K2NbF4 in I4/mmm by HSE06 (remark: doubtful: it relaxed to a cell whose proportions differ from the given one's by over 8%) => E_form -2.3 eV per atom
tetragonal SiS2 in I-42d, (110) biaxial strain, ε = -1.6% by SOGGA11 => theoretical minimum direct band gap 3.594 eV
Mg6IrRh2 in P-3m1 by PET-OMAD-S (machine-learned potential) => G_Hill 40.90 GPa, Hill-averaged Young's modulus 105.3 GPa, C11 158.9 GPa, C12 65.52 GPa, C13 40.34 GPa, C33 138.0 GPa
SrNiLiGa in R3m by MACE-MPA-0 (machine-learned potential) (remark: without LO-TO splitting) => highest Γ-point phonon frequency 388 cm⁻¹
Zr3Mg in Pmmm by HSE06 (remark: without LO-TO splitting) => highest Γ-point phonon frequency 239 cm⁻¹
In2O3 in P63/mmc, at 6 GPa by HSE06 => theoretical minimum direct band gap 2.920 eV [experiment: In2O3 (cubic bixbyite, Ia-3) at ambient pressure: band gap 2.9 eV]
CuNiCo4 in F-43m by r2SCAN (remark: without LO-TO splitting) => highest Γ-point phonon frequency 445 cm⁻¹
Ag2InGaO4 in P-3m1 by PBEsol => E_form -1.2 eV per atom
Hf2PtNiGe2 in R3m by PBEsol => electron band mass 0.78 m_e
Mg2CdZnSe4 in Cm, (001) biaxial strain, ε = -0.8% by r2SCAN => unit-cell edge length a 15.35 angstrom, length of lattice vector b 4.155 angstrom, lattice constant c 7.286 angstrom, ρ 4.360 g cm⁻³, mean nearest-neighbor separation 2.520 angstrom, shortest Zn–neighbor distance in the first coordination shell 2.465 angstrom
W2CSe2 in R-3m by SCAN+rVV10 => E_form -0.1 eV per atom
stannite Cu2HgGeS4 in I-42m, -0.5% biaxial strain in the (110) plane by PET-OMAD-S (machine-learned potential) => atomic volume 19 Å3/atom [experiment: unstrained Cu2HgGeS4 (I-42m): volume 19.84 Å³/atom (diffraction)]
Mg2GaSi in Amm2 by PET-OMat-S (machine-learned potential) => frequency of the lowest Γ-point optical mode (negative values denote imaginary frequencies) 120.3 cm⁻¹
YSc2In2N5 in Cm by PBEsol => K_0 186 GPa
MgTiN2 in R-3m, (0001) biaxial strain, ε = +2% by HSE06 => theoretical minimum direct band gap 2.532 eV, strain energy 13.06 meV per atom, direction-averaged in-plane stress σ_ip (positive for tension) 11.12 GPa
TaVSi2Sb2 in P4mm by PBEsol (remark: without LO-TO splitting) => highest Γ-point phonon frequency 383 cm⁻¹